Calculated properties

crystal, space group, case, functional, result, experimental value
Ho₂Sc₃Se₆, No. 12, -, r2SCAN, mean atomic volume 23.2 Å³ per atom, -
Zn2Ni(BF4)2F6, R-3, -, HSE06, theoretical lowest direct bandgap 3.36 eV, -
KGd(CO3)2, C2/c, -, r2SCAN, formation energy -2.29 eV atom⁻¹, -
luzonite-type InGa₃N₄, -, -, HSE06, theoretical E_gap 2.16 eV, "In0.25Ga0.75N (alloy, wurtzite, P63mc): band gap = 2.71 eV (film, spectroscopic ellipsometry)"
K₃Zr₈O₈N₄, No. 164, (0001)-oriented surface, r2SCAN, surface energy σ 0.39 J/m^2, -
AcNiC₂, No. 38, -, PBEsol, density ρ 8.84 g/cc; density of states at the Fermi energy 0.51 per eV per atom, -
Ga₃I, No. 122, -, r2SCAN+rVV10, shear modulus μ 14 GPa; elastic modulus 37 GPa, -
Mg₂Nb₂C, No. 164, -, r2SCAN, total magnetic moment per atom 0.00 Bohr magnetons per atom, -